DFT results

We ran PBE on Ti2HfCN2 (P3m1) (+1% uniaxial strain along [0001]) and found that its cell length a is 3.102 Å, its lattice parameter c is 15.28 Å, its mass density is 8.195 g/cc, its average nearest-neighbor distance is 2.178 Å, its shortest Ti–neighbor distance in the first coordination shell is 2.148 Å and its longest Ti–X distance (X = first-shell neighbor) is 2.223 Å. When Si6GeC5 (P31m) (under uniaxial strain of -3% in the [11-20] direction) is calculated with r2SCAN, the cell length a is 5.545 Å, the lattice parameter c is 5.286 Å, the mass density is 3.623 g/cc, the average nearest-neighbor distance is 1.916 Å, the shortest Si–neighbor distance in the first coordination shell is 1.855 Å and the longest Si–X distance (X = first-shell neighbor) is 1.962 Å. We ran PBE on ordered InP0.25As0.5Sb0.25 (R3m) and found that its cell length a is 4.413 Å, its lattice parameter c is 43.36 Å, its mass density is 5.191 g/cc, its average nearest-neighbor distance is 2.668 Å, its shortest P–neighbor distance in the first coordination shell is 2.577 Å and its longest P–X distance (X = first-shell neighbor) is 2.660 Å. When alpha-cobalt sulfate is calculated with r2SCAN, the cell length a is 5.184 Å, the b is 7.860 Å, the lattice parameter c is 6.499 Å, the mass density is 3.888 g/cc, the average nearest-neighbor distance is 1.561 Å and the shortest S–neighbor distance in the first coordination shell is 1.458 Å. When it is measured, a = 5.198 Å (298 K, powder X-ray diffraction, on the paper's own axes) and the density is 3.86 g/cm³ (α, 298 K, crystallographic). When lanthanum oxyselenide (La2O2Se) (P-3m1) (under uniaxial strain of +1% in the [0001] direction) is calculated with PBEsol, the cell length a is 4.039 Å, the lattice parameter c is 7.168 Å, the mass density is 6.375 g/cc, the average nearest-neighbor distance is 2.549 Å, the shortest O–neighbor distance in the first coordination shell is 2.408 Å and the longest O–X distance (X = first-shell neighbor) is 2.416 Å. Experimentally, unstrained La2O2Se (P-3m1) has a = 4.07, c = 7.124 Å (diffraction). We ran PBE+D3(BJ) on InVS2Se2 (Cm) (under uniaxial strain of +0.75% in the [001] direction) and found that its cell length a is 11.22 Å, its b is 3.621 Å, its lattice parameter c is 6.669 Å, its mass density is 4.905 g/cc, its average nearest-neighbor distance is 2.434 Å and its shortest S–neighbor distance in the first coordination shell is 2.330 Å. When MgZnW2O8 (P2) (+2% biaxial strain in the (001) plane) is calculated with PBE, the cell length a is 4.833 Å, the b is 5.896 Å, the lattice parameter c is 4.913 Å, the mass density is 6.944 g/cc, the average nearest-neighbor distance is 1.892 Å and the shortest W–neighbor distance in the first coordination shell is 1.809 Å. We ran PBE on Sc4Pt5Ni2Ge2 (Pbam) and found that its cell length a is 6.379 Å, its b is 16.41 Å and its lattice parameter c is 4.049 Å. We ran PBEsol on GeSiC (Imm2) (under biaxial strain of -2% in the (001) plane) and found that its cell length a is 3.301 Å, its b is 3.351 Å, its lattice parameter c is 15.01 Å, its mass density is 4.510 g/cc, its average nearest-neighbor distance is 2.023 Å and its shortest C–neighbor distance in the first coordination shell is 1.943 Å. We ran PBEsol on Ni3Sn2Sb2 (Cm) (under biaxial strain of -0.8% in the (001) plane) and found that its cell length a is 12.02 Å, its b is 3.999 Å, its lattice parameter c is 5.282 Å, its mass density is 8.846 g/cc, its average nearest-neighbor distance is 2.557 Å and its shortest Ni–neighbor distance in the first coordination shell is 2.488 Å. We ran PBE on Cs4GaNbBr12 (R-3m) (under uniaxial strain of -0.5% in the [1-100] direction) and found that its cell length a is 7.898 Å, its lattice parameter c is 39.08 Å, its mass density is 3.888 g/cc, its average nearest-neighbor distance is 2.807 Å, its shortest Ga–neighbor distance in the first coordination shell is 2.596 Å and its longest Ga–X distance (X = first-shell neighbor) is 2.600 Å. When ordered SnS1.25Te0.75 (Cm) (under biaxial strain of +3% in the (100) plane) is calculated with PBE+D3(BJ), the cell length a is 24.66 Å, the b is 3.922 Å, the lattice parameter c is 6.815 Å, the mass density is 5.293 g/cc, the average nearest-neighbor distance is 2.710 Å and the shortest S–neighbor distance in the first coordination shell is 2.614 Å.